Computed values

compound, space group, case, experiment, method, remark, result
(001)-oriented monoclinic ZrTa₈Nb₂ surface, "C2/m, monoclinic", t_film = 21.4 Å, -, DFT (PBEsol), -, specific surface energy 2.77 J/m²
Na2TiO3, -, "(001) film, about 8 Å thick, with Ag for the outermost Na", -, MGGAC, -, CBM depth below vacuum 3.42 eV
cubic ScZrRuCo, "F4̄3m, cubic", -, -, PET-OMat-S (machine-learned potential), -, bulk modulus 144 GPa
(100)-oriented tetragonal Ti₅PtZn₂ surface, "I4/mmm, tetragonal", t_film = 9.5 Å, -, DFT (PBEsol), -, work function 4.10 eV
tetragonal silver thioarsenate, "I4̄2m, tetragonal", -, -, DFT (PBEsol), doubtful: the gap is so narrow that the bands may be inverted, directionally averaged hole effective mass (harmonic mean) 0.138 m₀
trigonal Ti₆CN, "P3̄1c, trigonal", "neutral nitrogen monovacancy, calculated in a cell of 48 atoms", -, r2SCAN meta-GGA, -, average DOS within approximately ±0.4 eV of the Fermi level 0.870 states/eV per atom
Cr4GeC2As, P-6m2, "(11-20) surface, 5.9 Å film", -, DFT (PBEsol), -, average nearest-neighbour interatomic distance 2.055 Å; extent of the slab's atomic coordinates along the surface normal 5.200 Å; separation of the closest pair of atoms 1.891 Å
orthorhombic Zr₄IrRhCo₂, "Amm2, orthorhombic", -, -, HSE06 hybrid DFT, -, "average DOS within approximately ±0.4 eV of the Fermi level 0.357 states/eV per atom; energy of mixing ΔE_mix (reference states: Zr₂IrCo and Zr₂RhCo, both in space group Cmcm) -0.535 meV per atom"
orthorhombic V₂CrRh₅, "Amm2, orthorhombic", -, -, r2SCAN meta-GGA, not the ground state, "average DOS within approximately ±0.4 eV of the Fermi level 0.764 states/eV per atom; spin polarisation in the vicinity of the Fermi level -5.23 %; Voigt–Reuss–Hill shear modulus 114.4 GPa; Young's modulus (Voigt–Reuss–Hill average) 296.9 GPa; energy of mixing ΔE_mix (reference states: Cr₃Rh₅ and V₃Rh₅, both in space group Amm2) -60.48 meV per atom; isotropic Poisson ratio (VRH) 0.298"
fluorite-type PtSn₂, -, "vanadium-on-platinum substitution, site fraction 1/8", -, HSE06 hybrid DFT, doubtful, substitutional energy 1.50 eV
C15 TiCo₂, "Fd3̄m, cubic", "beryllium-on-cobalt substitution, 6.25% Be doping", -, r2SCAN meta-GGA, -, unit cell dimension a 6.562 Å; mean dopant-site bond length (CN = 6) 2.268 Å; change in average atomic volume -0.747 %
cubic TaFe, "Pm3̄m, cubic", "neutral iron on the tantalum site, Ta-rich environment, 32 atoms per supercell", -, DFT-LDA, doubtful: it includes the strain energy of another functional's geometry, formation enthalpy 1.39 eV
stillwellite-type strontium borophosphate, -, "neutral oxygen monovacancy (next to 1 P), calculated in a cell of 24 atoms", -, HSE06 hybrid DFT, -, average outward movement of the atoms coordinating the defect site -0.133 Å; maximum atomic displacement in the host lattice 0.384 Å
tetragonal Hf₂CuAs₄, "P4̄m2, tetragonal", "nickel-on-copper substitution, site fraction 1/4", -, r2SCAN meta-GGA, -, unit cell dimension a 3.754 Å; lattice constant c 8.947 Å; mean dopant-site bond length (CN = 4) 2.325 Å; change in average atomic volume -1.185 %
trigonal PtCuAl, "P3̄m1, trigonal", "neutral copper monovacancy (site 2 of 2), calculated in a cell of 36 atoms", -, r2SCAN meta-GGA, -, average DOS within approximately ±0.4 eV of the Fermi level 0.321 states/eV per atom
(100)-oriented tetragonal Ba₄SbTe₂Br surface, "I4/mmm, tetragonal", t_film = 6.9 Å, -, HSE06 hybrid DFT, -, calculated direct band gap 1.587 eV
monoclinic CaAu₈Al₄, "C2/m, monoclinic", "silicon-on-aluminum substitution, site fraction 1/8", -, r2SCAN+D3(BJ)-ATM, -, average DOS within approximately ±0.4 eV of the Fermi level 0.292 states/eV per atom
orthorhombic LaNi₂Al₅, "Immm, orthorhombic", "manganese-on-nickel substitution, site fraction 1/8", -, HSE06 hybrid DFT, doubtful, substitutional energy 2.27 eV
tetragonal La₂Pd₂Bi, "P4/mbm, tetragonal", "neutral lanthanum monovacancy, vs. pure elements, 30 atoms/cell", -, DFT (PBEsol), -, formation enthalpy 3.44 eV
rhombohedral PtPd₃Al₃Ge, "R3, rhombohedral", "neutral oxygen in an interstitial position, calculated in a cell of 32 atoms", -, DFT (PBEsol), -, average DOS within approximately ±0.4 eV of the Fermi level 0.193 states/eV per atom
(110)-oriented tetragonal TaNbWMo surface, "P4mm, tetragonal", t_film = 4.5 Å, -, HSE06 hybrid DFT, -, work function 4.59 eV
(001)-oriented monoclinic Sc₃Hf₂N₄ surface, "C2/m, monoclinic", t_film = 13.4 Å, -, DFT (PBEsol), -, work function 3.70 eV
trigonal tungsten semicarbide, "P3̄1m, trigonal", "scandium-on-tungsten substitution, site fraction 1/18", -, HSE06 hybrid DFT, -, substitutional energy -1.74 eV
rhombohedral Ga₄Al₂BP₇, "R3m, rhombohedral", "cadmium-on-gallium substitution (site 4 of 4), site fraction 1/16", -, DFT (PBEsol), "doubtful: the moment doesn't fit the electron count, so bands are partly filled on this k-mesh", calculated widest band gap in the vicinity of the Fermi level 0.406 eV; calculated energy separation between the highest filled and lowest empty states 0.000 eV
(001)-oriented monoclinic LaAl₃O₆ surface, "C2/c, monoclinic", t_film = 5.4 Å, -, MACE-MPA-0 (machine-learned potential), -, specific surface energy 1.17 J/m²
chalcopyrite cadmium silicon arsenide, -, -, "formation enthalpy = -74.5 kJ/mol, or -0.193 eV/atom", DFT (PBEsol), -, formation energy per atom -0.09 eV per atom
monoclinic HfZrVS₆, "Cm, monoclinic", -, -, rVV10, -, average DOS within approximately ±0.2 eV of the Fermi level 0.462 states/eV per atom; spin polarisation in the vicinity of the Fermi level 96.33 %; largest single-site spin moment (m_max) 1.033 μ_B
Hf2RuSi2, P4/mbm, "(100) surface, 15.6 Å film", -, HSE06 hybrid DFT, -, average DOS within approximately ±0.2 eV of the Fermi level 0.368 states/eV per atom
orthorhombic KCuHfS₃, "Cmcm, orthorhombic", "neutral copper on the hafnium site, calculated in a cell of 36 atoms", "KCuHfS3 (Cmcm): optical gap = 1.7 eV (roughly, at an unstated temperature, by diffuse reflectance, on a powder)", HSE06 hybrid DFT, "doubtful: the moment doesn't fit the electron count, so bands are partly filled on this k-mesh", calculated widest band gap in the vicinity of the Fermi level 0.692 eV; calculated energy separation between the highest filled and lowest empty states 0.000 eV; total spin moment ms of the cell 2.5 μ_B; largest single-site spin moment (m_max) 0.483 μ_B
(001)-oriented pyrite palladium pernitride surface, "Pa3̄, cubic", t_film = 4.8 Å, -, mBEEF, -, CBM depth below vacuum 4.06 eV
In3GaAs2Sb2, Amm2, -, -, PET-MAD-S 1.6+D3(BJ) (machine-learned potential), -, "Voigt–Reuss–Hill shear modulus 24.25 GPa; Young's modulus (Voigt–Reuss–Hill average) 62.91 GPa; isotropic Poisson ratio (VRH) 0.297; empirically predicted hardness HV 3.662 GPa; speed of sound (longitudinal, polycrystalline) 3.854 km/s; polycrystalline transverse sound velocity 2.070 km/s"
trigonal RaIrPtO₆, "P312, trigonal", -, -, HSE06 hybrid DFT, -, net magnetization 0.33 μ_B/atom